At the HSE06 level, PdGeS2Se (C2/m, #12) shows a calculated smallest direct gap of 2.274 eV.
At the PBEsol level, intermetallic SrMg2Li6 (Immm, #71) shows a density of states within about 0.2 eV of the Fermi level of 0.620 states/eV per atom.
At the rVV10 level, C14H14Cl2N2O4Pt (C2/c, #15) (at 3 GPa) shows a mean electron effective mass of 3.35 m_e.
At the r2SCAN level, Al2GaN2As (P3m1, #156) (+1.5% biaxial strain in the (10-10) plane) shows a volume of 14 Å³/atom.
At the r2SCAN level, LuOs2Ge2 (lutetium osmium germanide) (I4/mmm, #139) shows a bulk modulus of 170 GPa.
At the PBEsol level, intermetallic Pd2In3Bi (Fmm2, #42) shows a density of 10.21 g/cm³, a mean distance to the nearest neighbour of 2.835 Å, a lattice constant a of 5.663 Å, a lattice constant b of 9.356 Å, a lattice constant c of 9.409 Å and a mean distance from the Pd site to its 10 nearest neighbours of 2.856 Å.
According to HLE16, C12H14N4O2 (P21/c) (at 6 GPa) has a mean electron effective mass of 2.66 m_e.
According to WC, LiNaCs4B2P4 (Cm, #8) has a formation energy of -0.4 eV/atom.
When unstrained MnB4 (monoclinic) is measured, the density is 4.45 g/cm³ (theoretical density from lattice). At the PBEsol level, manganese tetraboride (Pnnm, #58) (-0.75% uniaxial strain along [001]) shows a lattice constant a of 4.576 Å, a lattice constant b of 5.338 Å, a lattice constant c of 2.897 Å, a density of 4.608 g/cm³, a mean distance to the nearest neighbour of 1.769 Å and a shortest distance from Mn to its first shell of neighbours of 2.003 Å.
According to LDA, TlNiGaF6 (thallium nickel gallium fluoride) (P312, #149) has a largest spin moment on one atom of 1.625 μB.
At the r2SCAN level, mu-Co6Nb7 (at 8 GPa) shows a density of states within about 0.4 eV of the Fermi level of 0.963 states/eV per atom.
According to HSE06, arsenopyrite-type rhodium diantimonide (-1.2% uniaxial strain along [100]) has a calculated smallest direct gap of 0.352 eV.
Experimentally, RhSn (P213) has a volume of 16.92 Å³/atom (diffraction). At the PET-MAD-S 1.6 (machine-learned potential) level, intermetallic RhSn (C2/m, #12) shows a volume of 17 Å³/atom.
According to r2SCAN, intermetallic Nb6FeBi2 (P-62m, #189) (-4.5% biaxial strain in the (11-20) plane) (remark: doubtful: the cells may differ in a second way, such as a distortion that only some of them made, so their differences needn't come from the stated change) has a shortest distance from Nb to its first shell of neighbours of 2.442 Å.
At the r2SCAN level, Pb3RuFe2O9 (lead ruthenium iron oxide) (P4/mmm, #123) (remark: doubtful) shows a volume of 12 Å³/atom.
At the HSE06 level, Li2CrCl4 (lithium chromium chloride) (C2/m, #12) shows a net magnetic moment of 0.0 μB/atom.
According to r2SCAN, iron distannide (Fddd, #70) has a density of 8.242 g/cm³, a mean distance to the nearest neighbour of 2.769 Å, a lattice constant a of 5.411 Å, a lattice constant b of 9.296 Å, a lattice constant c of 18.80 Å and a mean distance from the Fe site to its 10 nearest neighbours of 2.794 Å.
At the HSEsol level, Rb2O8IBr (I-4m2, #119) (at 5 GPa) shows a calculated band gap of 4.6 eV.
According to r2SCAN, intermetallic Ba4Pt (Pm-3m, #221) (+1.5% biaxial strain in the (001) plane) has a volume of 53 Å³/atom.
At the BEEF-vdW level, ruthenium(III) iodide (P-31m, #162) shows a volume of 37 Å³/atom.
At the N12-SX level, Na3ClI2 (Imm2) shows a calculated band gap of 4.5 eV.
According to LDA, TiSnPtS6 (R3) (+1% biaxial strain in the (0001) plane) (remark: doubtful: it relaxed to a cell whose proportions differ from the given one's by over 8%) has an energy relative to the unstrained cell of 2.377 meV/atom and a mean in-plane stress, positive in tension of 1.619 GPa.
At the r2SCAN level, Sn8Co4Mg4CaSr2Ba (I4/mmm, #139) (on the lattice of BaSr2CaMg4Co4Ga8) shows a density of states within about 0.4 eV of the Fermi level of 0.430 states/eV per atom.
According to PET-OMat-S (machine-learned potential), intermetallic Pt6Al (R-3, #148) has a formation energy of -0.3 eV/atom.